Simulation summary

With LDA, we obtain for a 2D form of CdBr2 [P6_3mc] (4 layers) an electron effective mass m* of 0.25 m₀.
With PBEsol, we obtain for the (010) surface of YbFeGe [C2/m] (4.1 Å film) an E_vac − EF of 3.58 eV.
Calculations on a film, in (11-20) orientation, of Al2AgAu2Sr (about 9 Å thick, with Li for the outermost Ag) with r²SCAN (remark: doubtful) yield a N(E) within ~0.2 eV of EF of 0.548 states/eV per atom.
With HSE06, we obtain for the Ge(Al) defect in Al2GaInP4 [I-42m] (1 in 16) a substitutional energy of 2.55 eV.
With HISS, we obtain for the O(i)^{0} defect in Pd3Pt4Mn [I4/mmm] (32-atom cell) a N(E) within ~0.4 eV of EF of 0.418 states/eV per atom, a spin polarization near EF of -27.65 %, a net spin magnetisation per cell of 26.33 μ_B and a highest spin moment of any atom of 4.437 μ_B.
In the lab, Ag3Sb (Pmm2) shows a volume of 18.69 Å³/atom (diffraction). Calculations on Ag3Sb [P6_3/mmc] with PBEsol yield an atomic volume of 18.6 Å³/atom.
Calculations on V2ZrHfSe8 [C2/m] with r2SCAN+D3(BJ) yield a net magnetic moment μ of 0.19 μB per atom.
With PBEsol, we obtain for CoKRb2H6 [Fm-3m] a lowest zone-centre optic mode frequency (negative when imaginary) of 86.51 cm-1.
With r2SCAN+SOC, we obtain for Zr2S3(010) surface [C2/m] (5.4 Å film) a N(E) within ~0.2 eV of EF of 0.473 states/eV per atom.
Calculations on GeSi13 [R3m] with r²SCAN yield an a-axis length of 3.858 angstrom and a cell parameter along the c axis of 66.10 angstrom.
Calculations on the Pd(Cu) defect (next to 3 Ga and 6 La) in GaCuLa [P31m] (1 in 18) with r2SCAN+SOC yield a N(E) within ~0.4 eV of EF of 0.531 states/eV per atom.
With r²SCAN, we obtain for PdMnNb2(110) surface [P4/mmm] (4.1 Å film) a mean distance to the closest neighbouring atom of 2.484 angstrom, a slab thickness d between the centres of the outermost atoms of 1.955 angstrom and a minimum distance between any two atoms of 2.422 angstrom.
Calculations on Ca3BaGe2(110) surface [Pmc2_1] (8.6 Å film) with SevenNet-l3i5 (machine-learned potential) yield a surface energy σ of 0.38 J/m².
With HSE12+SOC, we obtain for GaIn4As3Sb2(11-20) surface [R3m] (4.4 Å film) an IP of 5.51 eV.
Calculations on CuAg2PS4 [I-4] with HLE16 (remark: doubtful) yield a hole conductivity effective mass (directional harmonic mean) of 1.334 m₀.
Measurements on InSe (P63/mmc) find a band gap of 1.34 eV (single crystal, 17 K, optical absorption edge). Calculations on beta-InSe [P6_3/mmc] with PBEsol0 yield a calculated largest energy gap near the Fermi level of 1.732 eV and a calculated E_gap (HOMO-LUMO) of 1.732 eV.